Simulation summary

Crystal  Space group  Case  Functional  Result  experimental value
SrLa2Ga2O7  No. 139  -  hybrid DFT (HSE06)  theoretical direct band gap 4.97 eV  -
ordered BaZr0.5Ti0.5O3  No. 225  -  hybrid DFT (HSE06)  theoretical direct band gap 3.90 eV; density 6.23 g/cm3; energy above the convex hull of competing phases 1 meV per atom  -
Te2Se  No. 5  -  rev-vdW-DF2  theoretical direct band gap 0.14 eV  -
PbCN2  No. 62  -  hybrid DFT (HSE06)  theoretical direct band gap 2.87 eV  -
BaHgSe2  No. 36  -  hybrid DFT (HSE06)  theoretical direct band gap 1.61 eV  BaHgSe2 (Pmc21): band gap = 1.56 eV (optical diffuse reflectance spectroscopy)
Sr3Zr2O7  No. 139  -  hybrid DFT (HSE06)  theoretical direct band gap 5.03 eV  -
TiNb2ON4  No. 63  -  hybrid DFT (HSE06)  theoretical direct band gap 2.42 eV  -
hexagonal antiperovskite Ba3SbN  No. 194  -  hybrid DFT (HSE06)  theoretical direct band gap 1.48 eV  -
LiPbAlS4  I-4  -  DFT (r2SCAN)  theoretical direct band gap 1.78 eV; bandgap calculated with spin–orbit coupling (SOC) 1.65 eV  -
LiCeNH2  No. 63  -  hybrid DFT (HSE06)  theoretical direct band gap 2.55 eV  -
RbAuTe  No. 63  -  r²SCAN+rVV10  theoretical direct band gap 1.53 eV  -
GeTaN3  C2/m  -  hybrid DFT (HSE06)  theoretical direct band gap 1.86 eV; bandgap calculated with spin–orbit coupling (SOC) 1.70 eV  -
ZnB2O4  Ibam  -  r²SCAN+rVV10  theoretical direct band gap 4.75 eV  -
Li2TiO3  Pmmn  -  hybrid DFT (HSE06)  theoretical direct band gap 4.53 eV; density 3.54 g/cm3; energy above the convex hull of competing phases 20 meV per atom  Li2TiO3 (C2/c): density = 3.42 g/cm³
RbBa2Nb3O10  No. 123  -  hybrid DFT (HSE06)  theoretical direct band gap 3.23 eV  -
MgSb2O4  No. 14  -  hybrid DFT (HSE06)  theoretical direct band gap 3.43 eV  -
Tl2Ni3S4  No. 69  -  hybrid DFT (HSE06)  theoretical direct band gap 1.54 eV  -
γ′-GaSe  -  -  hybrid DFT (HSE06)  theoretical direct band gap 1.70 eV  GaSe (phase not stated): smallest direct gap = 2.0 eV (single crystal, 298 K, E0 reflection peak at zone centre, same for both polarizations)
Pb3CdO4  No. 176  -  hybrid DFT (HSE06)  theoretical direct band gap 3.43 eV; bandgap calculated with spin–orbit coupling (SOC) 3.40 eV  -
TeOF2  No. 76  -  hybrid DFT (HSE06)  theoretical direct band gap 5.98 eV  -
BaMn2Sb2  I4/mmm  -  hybrid DFT (HSE06)  theoretical direct band gap 1.08 eV; bandgap calculated with spin–orbit coupling (SOC) 0.72 eV  band gap = 0.41 eV (tetragonal ThCr2Si2-type, four-probe electrical resistivity)
Ag3IrTa2S6  R-3m  -  hybrid DFT (HSE06)  theoretical direct band gap 1.21 eV  -
InTeI  P21/c  -  r²SCAN+rVV10  theoretical direct band gap 1.96 eV  -
NaAuO2  No. 63  -  DFT (r2SCAN)  theoretical direct band gap 1.98 eV  -
LiSrAs  No. 187  -  hybrid DFT (HSE06)  theoretical direct band gap 1.50 eV  -
ZnAl2S4  No. 227  -  hybrid DFT (HSE06)  theoretical direct band gap 3.50 eV; density 3.27 g/cm3; energy above the convex hull of competing phases -32 meV per atom  density = 3.3 g/cm³ (spinel, experimental density)
NaIBr2  No. 166  -  hybrid DFT (HSE06)  theoretical direct band gap 2.13 eV  -
CuThNSe  No. 129  -  DFT (r2SCAN)  theoretical direct band gap 1.60 eV  -
ordered W0.5Mo0.5AsTe  No. 186  no spin  r²SCAN+D4  theoretical direct band gap 0.77 eV  -
Mg2GeAs2  No. 8  -  hybrid DFT (HSE06)  theoretical direct band gap 0.87 eV; density 4.03 g/cm3; energy above the convex hull of competing phases 186 meV per atom  -
Bi2SiTe4  No. 166  -  hybrid DFT (HSE06)  theoretical direct band gap 0.97 eV  -
chalcopyrite LiAlTe2  -  -  hybrid DFT (HSE06)  theoretical direct band gap 3.12 eV; density 4.01 g/cm3; energy above the convex hull of competing phases -68 meV per atom  -